In<sub>4</sub>PbGe<sub>3</sub>Te<sub>4</sub> (Cm, No. 8) by LDA (remark: doubtful: it includes the strain energy of another functional's geometry) => energy relative to the composition-weighted average of InGeTe and InPbTe in their R-3m forms -1.465 meV per atom
TiNb7 (P4/mmm) by HSE06 => DOS near E<sub>F</sub> (about ±0.2 eV) 1.257 states/eV per atom
epsilon-Ag<sub>3</sub>Sn (Pmmn, No. 59), (001) plane strained biaxially by +2% by SCAN+rVV10 => volume per atom 19 Å³ per atom [measured: unstrained Ag3Sn (Pmmn): volume 18.49 Å³/atom (diffraction)]
LaIn<sub>2</sub>BiTe<sub>4</sub> (P2/m, No. 10), (001) plane strained biaxially by +1.2% by SevenNet-l3i5 (machine-learned potential) => volume per atom 37 Å³ per atom
LuInSe<sub>2</sub> (R3m, No. 160) by WC => calculated band-gap energy 0.5 eV
Be<sub>2</sub>Cd<sub>3</sub>Se<sub>5</sub> (R3m, No. 160), at the lattice parameters of Be<sub>2</sub>Zn<sub>3</sub>Se<sub>5</sub> by r²SCAN => calculated band-gap energy 1.8 eV
ordered Cd<sub>2</sub>Si<sub>0.5</sub>Ge<sub>0.5</sub>O<sub>4</sub> (F-43m, No. 216) by r²SCAN => ρ 6.638 g/cm³, average nearest-neighbor distance ⟨d<sub>NN</sub>⟩ 1.881 Å, length of lattice vector a 8.788 Å, mean distance between the cadmium site and the 6 closest atoms 2.308 Å
HgTe (F-43m, No. 216), (001) plane strained biaxially by -1.2% by PET-MAD-S 1.6+D3(BJ) (machine-learned potential) => total energy per atom referenced to zero strain 0.664 meV per atom, average in-plane normal stress (+ tensile, − compressive) -0.299 GPa
PbB<sub>2</sub>HfSe<sub>6</sub> (R-3, No. 148) by r²SCAN (remark: doubtful) => harmonic mean of the directional hole effective masses 0.544 mₑ
ordered IrCo<sub>2</sub>Al<sub>0.5</sub>Ga<sub>2.5</sub> (I4/mmm, No. 139) by r²SCAN (remark: without LO-TO splitting) => highest-frequency Γ mode without LO–TO splitting 347 cm⁻¹
NbMo2Si6 (C222), +2% biaxial strain in the (001) plane by r²SCAN => volume per atom 14 Å³ per atom
LiY<sub>2</sub>AuO<sub>2</sub>Te<sub>2</sub> (P-4m2, No. 115), uniaxial strain ∥ [100]: +1.6% by evGW0@r2SCAN => calculated band-gap energy 1.5 eV
La4Au3Zn (P4/mmm), at 8 GPa by MS-PBEl => volume per atom 24 Å³ per atom
RbScO2 (P63/mmc) by r²SCAN => calculated minimum direct band gap 4.425 eV
Ni<sub>4</sub>AgIn (Cmmm, No. 65) by MACE-MPA-0 (machine-learned potential) => compression modulus 134 GPa
BeHg<sub>3</sub>Se<sub>2</sub>Te<sub>2</sub> (Cmm2, No. 35) by LDA (remark: doubtful: it includes the strain energy of another functional's geometry) => enthalpy of formation -0.2 eV atom⁻¹
MgInGa<sub>4</sub>S<sub>8</sub> (F-43m, No. 216) by CHGNet 0.3.0 (machine-learned potential) (remark: without LO-TO splitting) => highest-frequency Γ mode without LO–TO splitting 321 cm⁻¹
BaSrZnMoO<sub>6</sub> (F-43m, No. 216) by PET-MAD-S 1.6 (machine-learned potential) => lowest optical phonon frequency at Γ (imaginary shown as negative) -69.73 cm⁻¹
Mg2SeTe (R3m), -3.6% biaxial strain in the (0001) plane by HSE12 => calculated band-gap energy 2.7 eV
MoPt<sub>3</sub> (Pm-3m, No. 221), at the lattice parameters of CrPt<sub>3</sub> by PBEsol+DMFT => largest long-lived d-shell local moment in the paramagnetic state 0.716 μ_B, max. instantaneous d moment 1.943 μ_B, mass enhancement factor 1.327
BaSrCa<sub>2</sub>Zn (P4/mmm, No. 123) by r²SCAN => electron-phonon resistivity at 300 K 86 μΩ cm
HgTeSeS (C2/m, No. 12) by LDA => harmonic mean of the directional hole effective masses 0.597 mₑ
PdSeO<sub>3</sub> (P2<sub>1</sub>/m, No. 11), (001) plane strained biaxially by -0.8% by r²SCAN => calculated band-gap energy 1.3 eV [measured: PdSeO3 (P21/m): optical gap 2.71 eV (nanostructure, 2 layers, UV-vis absorption)]
half-Heusler ScPtSb by TPSSh => calculated minimum direct band gap 1.280 eV